Formula, Symmetry, Case, Theory, Remark, Result, experimental value
C2 Si1 Ti1, "P3m1, trigonal", -, PET-MAD-S 1.6 (machine-learned potential), -, bulk modulus 183 GPa, -
pyrite-type PtAs2, -, -, PBE+D3(BJ), -, computed band gap 0.20 eV, "band gap = 0.8 eV (polycrystal, thermal gap, approximate, sintered sample, from 700-1000 K data, resistivity vs temperature)"
ordered CdTe0.5Se0.5, "P-4m2, tetragonal", -, HSE06@PBE, -, computed smallest direct gap 1.142 eV, -
InGaP2, P3m1, -1.2% biaxial strain in the (0001) plane, DFT-PBEsol, -, strain normal to the (0001) plane 0.570 %, -
NaNi2P2O8, P21/c, -, PBE+U, -, magnetic moment 0.23 μB per atom, -
cubic perovskite CsCdCl3, -, -, DFT (r2SCAN), -, density 4.003 g/cm³; mean distance to the nearest neighbour 2.850 Å; lattice constant a 5.264 Å; mean distance from the Cl site to its 2 nearest neighbours 2.632 Å, "a = 5.2 Å (diffraction); CsCdCl3 (P63/mmc): density = 3.96 g/cm³ (single crystal, measured density)"
Mo1 S2, -, "free-standing 2D crystal, at the lattice parameters of MoSe2", DFT-PBE, -, electron affinity 4.93 eV, -
Ag3 Au2 Zr3, "Pmm2, orthorhombic", -, PET-OMat-S (machine-learned potential), without LO-TO splitting, highest zone-center phonon 205 cm⁻¹, -
Hf3 N2, "R3m, rhombohedral", "(10-10)-plane biaxial strain: +1.6%, cell clamped out of plane", CHGNet 0.3.0 (machine-learned potential), -, "energy relative to the unstrained cell 8.485 meV/atom; mean in-plane stress, positive in tension 5.579 GPa", -
Al1 La2 O6 Sc1, "C2/m, monoclinic", "(100) biaxial strain, ε = +1.5%", DFT (r2SCAN), -, computed smallest direct gap 4.432 eV, -
HfPtSe4, C2/m, "-1.5% biaxial strain in the (100) plane, other dimensions held", r2SCAN+D3(BJ), doubtful: the gap is so narrow that the bands may be crossed or inverted, computed band gap 0.06 eV, -
Cd3 S1 Se3 Zn1, "Cm, monoclinic", "(001) biaxial strain, ε = +1%", DFT-PBEsol, -, "hole mass (harmonic mean over directions) 0.208 m_e; energy relative to the unstrained cell 0.938 meV/atom; mean in-plane stress, positive in tension 0.687 GPa", -